Ag<sub>2</sub>Cr<sub>2</sub>PS<sub>6</sub> in C2/m, #12 was studied in r2SCAN meta-GGA, where its volume equals 19.5 Å³/atom. Within r²SCAN+rVV10, C<sub>4</sub>H<sub>10</sub>Cl<sub>3</sub>N<sub>2</sub>O<sub>2</sub>U in P-1, #2 is found to have a volume of 12.6 Å³/atom. Within r2SCAN meta-GGA, the Mg-Rh-Ga compound MgRh<sub>3</sub>Ga<sub>2</sub> in P4/mmm, #123 is found to have a volume of 13.9 Å³/atom. Within r2SCAN meta-GGA, Y3AuAl3 in C2/m is found to have a volume of 23.5 Å³/atom. Within r²SCAN+rVV10, Sr<sub>5</sub>Si<sub>2</sub>As<sub>6</sub> in Pbam, #55 is found to have a volume of 26.8 Å³/atom. Within r²SCAN+rVV10, Pb<sub>3</sub>Bi<sub>2</sub>Te<sub>6</sub> (lead bismuth telluride) in R-3m, #166 is found to have a volume of 34.5 Å³/atom. Ce3MnBi5 in P63/mcm was studied in r²SCAN+rVV10, where its volume equals 28.7 Å³/atom. As measured, it has a volume of 28.70 Å³/atom (193 K, diffraction). Rb<sub>5</sub>PaSe<sub>5</sub> (rubidium protactinium selenide) in C2/m, #12 was studied in r²SCAN+rVV10, where its volume equals 37.9 Å³/atom. Rb<sub>2</sub>KAsF<sub>6</sub> in Fm-3m, #225 was studied in r2SCAN meta-GGA, where its volume equals 18.7 Å³/atom. Within r2SCAN meta-GGA, W2Mn21C6 in Fm-3m is found to have a volume of 10.5 Å³/atom. half-Heusler DyPtSb was studied in r2SCAN meta-GGA, where its volume equals 23.6 Å³/atom. C<sub>13</sub>H<sub>16</sub>N<sub>4</sub>O<sub>5</sub> in Cc, #9 was studied in r²SCAN+rVV10, where its volume equals 8.4 Å³/atom. GdOS in Cmce, #64 was studied in r2SCAN meta-GGA, where its volume equals 17.2 Å³/atom. Within r2SCAN meta-GGA, the Sr-Ni-In compound SrNiIn in C2/m, #12 is found to have a volume of 24.9 Å³/atom. Ba<sub>2</sub>Sr<sub>5</sub>B<sub>4</sub>S<sub>13</sub> in C2/c, #15 was studied in r2SCAN meta-GGA, where its volume equals 23.9 Å³/atom. Y8NiAu2 in C2/m was studied in r2SCAN meta-GGA, where its volume equals 26.7 Å³/atom.